{"compound": "SnPTe3", "space_group": "P-1", "method": "r²SCAN", "volume [Å³ per atom]": 32.3}
{"compound": "TiCoPtAl", "space_group": "F-43m", "system": "+1.2% uniaxial strain along [001]", "method": "EAM (force field)", "volume [Å³ per atom]": 14.8}
{"compound": "ZrNb2SeTe5", "space_group": "P3m1", "system": "+2.4% biaxial strain in the (0001) plane", "method": "r²SCAN+D3(BJ)", "volume [Å³ per atom]": 27.8}
{"compound": "rock-salt CdO", "system": "+1% biaxial strain in the (001) plane", "method": "GGA-PBEsol", "volume [Å³ per atom]": 13.0, "experiment": "unstrained CdO (Fm-3m): volume 12.94 Å³/atom (diffraction)"}
{"compound": "AlCuTe2", "space_group": "P42/m", "method": "PET-OMat-S (machine-learned potential)", "volume [Å³ per atom]": 33.5}
{"compound": "OsNaCsO4", "space_group": "I-4", "system": "+1% uniaxial strain along [001]", "method": "GGA-PBEsol", "volume [Å³ per atom]": 23.1}
{"compound": "Sn7S2Se2Te3", "space_group": "R-3m", "system": "+2.4% biaxial strain in the (0001) plane", "method": "r²SCAN", "volume [Å³ per atom]": 29.1}
{"compound": "TiO2-II", "method": "rigid-ion Morse (force field)", "volume [Å³ per atom]": 10.4, "experiment": "TiO2 (P42/mnm): volume 10.41 Å³/atom (diffraction)"}